Calculated properties

Q: What does HSE06 hybrid DFT give for Cs2ZnSiTe4 (I-42m)?
A: The calculated lowest direct bandgap is 2.35 eV.

Task: estimate the r²SCAN+rVV10 result for cubic Na3PSe4 (I-43m).
Answer: magnetic moment 0.00 μ_B/atom

Q: What does r²SCAN+rVV10 give for Pb3P2O8 (C2)?
A: The mean atomic volume is 13.5 Å^3/atom.
In the lab, Pb3P2O8 (C2/c) shows a volume of 15.05 Å³/atom (diffraction).

Task: estimate the r2SCAN meta-GGA result for In4Pt5Sc2 (P4/mmm).
Answer: magnetic moment 0.00 μ_B/atom